Computed values

Task: estimate the PBEsol result for tetragonal Mo2VRh in P4/mmm.
Answer: compression modulus 260 GPa

Task: estimate the PET-MAD-S 1.6 (machine-learned potential) result for orthorhombic VHf2NbC4 in Cmmm.
Answer: compression modulus 243 GPa

Task: estimate the PET-OMat-S (machine-learned potential) result for hexagonal Nb3Ti3Ge2Si in P-62m.
Answer: compression modulus 160 GPa

Q: What does PET-MAD-S 1.6 (machine-learned potential) give for trigonal BaNb2F6 in P-31m?
A: The compression modulus is 79 GPa.

Task: estimate the PBEsol result for orthorhombic Nb8Ga in Fmmm.
Answer: compression modulus 179 GPa

Q: What does PET-OMat-S+D3(BJ) (machine-learned potential) give for triclinic Hg2PI2 in P-1?
A: The compression modulus is 16 GPa.

Q: What does PBEsol give for SnGeSi3 in R3m?
A: The compression modulus is 71 GPa.

Task: estimate the PET-OMat-S (machine-learned potential) result for MgCd4S2Se3 in R3m.
Answer: compression modulus 48 GPa

Task: estimate the PET-OMat-S (machine-learned potential) result for tetragonal TiPd5Sb in P4/mmm.
Answer: compression modulus 140 GPa

Task: estimate the PBEsol result for orthorhombic CoCuAu8 in Cmmm (remark: not the ground state).
Answer: compression modulus 174 GPa

Task: estimate the PBEsol result for monoclinic Sc6Bi2SbS3 in C2/m.
Answer: compression modulus 85 GPa

Task: estimate the PBEsol result for rhombohedral V2WC2 in R3m.
Answer: compression modulus 297 GPa

Task: estimate the PBEsol result for PdNiGeSi in Pmc21.
Answer: compression modulus 161 GPa

Q: What does LDA give for CsKRbLaI6 in R3?
A: The compression modulus is 9 GPa.

Task: estimate the PBEsol result for cubic Sc4Pd3PtBi4 in P-43m.
Answer: compression modulus 100 GPa

Task: estimate the HSE06 result for tetragonal TaTi2Mo5 in I4/mmm.
Answer: compression modulus 222 GPa

Q: What does PET-OMAD-S+D3(BJ) (machine-learned potential) give for Sc3In3ZrSe8 in R-3m?
A: The compression modulus is 40 GPa.

Q: What does MACE-MPA-0 (machine-learned potential) give for triclinic Zn5S3TeSe in P1?
A: The compression modulus is 59 GPa.

Q: What does rVV10 give for monoclinic In4PbGe3Te4 in Cm?
A: The compression modulus is 28 GPa.

Q: What does PBEsol give for Sr5CdO6 in C2/m?
A: The compression modulus is 98 GPa.

Q: What does PET-OMAD-S (machine-learned potential) give for scheelite-type scandium vanadate?
A: The compression modulus is 168 GPa.
In the lab, ScVO4 (zircon, I41/amd) shows a bulk modulus of 178 GPa (300 K, high-pressure powder XRD).

Task: estimate the r2SCAN result for zircon lutetium orthovanadate.
Answer: compression modulus 152 GPa
In experiments on it, the bulk modulus is 147 GPa (powder, high-pressure X-ray diffraction in methanol-ethanol).

Task: estimate the MACE-MPA-0 (machine-learned potential) result for hexagonal Ta6As5P in P-62m.
Answer: compression modulus 219 GPa

Task: estimate the PBEsol result for rhombohedral Ba4N2HI in R-3m.
Answer: compression modulus 38 GPa

Q: What does PET-OMAD-S (machine-learned potential) give for tetragonal HgMg3S4 in P-4m2?
A: The compression modulus is 56 GPa.

Q: What does SevenNet-l3i5+D3(BJ) (machine-learned potential) give for rhombohedral MgY2SiO6 in R-3?
A: The compression modulus is 170 GPa.

Q: What does GFN1-xTB (tight binding) give for Al3P2As in Pmn21?
A: The compression modulus is 69 GPa.

Task: estimate the Stillinger-Weber (force field) result for monoclinic Zn4Te3Se in Cm.
Answer: compression modulus 44 GPa

Task: estimate the PBEsol result for BaSr5Se3Te3 in Cm.
Answer: compression modulus 39 GPa

Task: estimate the PBEsol result for tetragonal Sc8SiC5 in I-4.
Answer: compression modulus 93 GPa

Q: What does PET-OMAD-S (machine-learned potential) give for tetragonal strontium trisulfide in P-421m?
A: The compression modulus is 45 GPa.

Task: estimate the PBEsol result for Ga2AlBi3 in Pmm2.
Answer: compression modulus 42 GPa